{"compound": "B1 BaSe", "system": "+0.75% biaxial strain in the (001) plane", "method": "PET-OMAD-S (machine-learned potential)", "elastic strain energy [meV atom⁻¹]": 1.185, "avg. in-plane stress (+ = tension) [GPa]": 0.698}
{"compound": "Ni3Ag3Sn2", "space_group": "Pmm2", "method": "rSCAN", "calculated E_g [eV]": 0.00}
{"compound": "ZrO2", "space_group": "P4_2/nmc", "system": "at 2 GPa", "method": "PBE", "total (electronic + ionic) dielectric constant": 70.7, "experiment": "ZrO2 (tetragonal, P42/nmc) at ambient pressure: static permittivity = 26 (ceramic, 298 K, at 100 kHz)"}
{"compound": "VN", "space_group": "P6_3/mmc", "system": "-1% biaxial strain in the (0001) plane", "method": "PBEsol", "softest optical mode frequency at q = 0 (negative if unstable) [1/cm]": 298.6}
{"compound": "cubic PbZrO3", "space_group": "Pm-3m", "system": "at 8 GPa", "method": "HSE06@PBE", "calculated E_g [eV]": 3.50}
{"compound": "LuGaO3", "space_group": "C2/m", "method": "SevenNet-0 (machine-learned potential)", "isotropic shear modulus μ (Hill approximation) [GPa]": 54.46, "Young's modulus (Voigt–Reuss–Hill average) [GPa]": 143.7}
{"compound": "Mo2SeTe3", "space_group": "P3m1", "system": "+0.5% biaxial strain in the (0001) plane", "method": "LDA", "calculated smallest valence-to-conduction band gap at the same k-point [eV]": 0.780}
{"compound": "PtPd2Ni", "space_group": "Pmm2", "method": "PET-OMat-S (machine-learned potential)", "softest optical mode frequency at q = 0 (negative if unstable) [1/cm]": 82.15}
{"compound": "GeSi3", "space_group": "P-4m2", "system": "+1.5% biaxial strain in the (100) plane", "method": "B3LYP", "calculated smallest valence-to-conduction band gap at the same k-point [eV]": 1.917}
{"compound": "2H-WS2", "method": "LDA", "remark": "without LO-TO splitting", "ω_max(Γ) [1/cm]": 443, "experiment": "highest zone-centre phonon = 438 cm⁻¹ (at 300 K, by infrared reflectance, on a pressed pellet)"}
{"compound": "VTaSi2", "space_group": "Pmmm", "system": "at 20 GPa", "method": "r2SCAN", "density of states N(E) averaged over approximately E_F ± 0.2 eV [states/eV per atom]": 0.530}
{"compound": "Cu2ZnSnS4", "space_group": "I-42m", "system": "-1% uniaxial strain along [001]", "method": "PBE", "avg. transverse strain ε_T [%]": 0.379}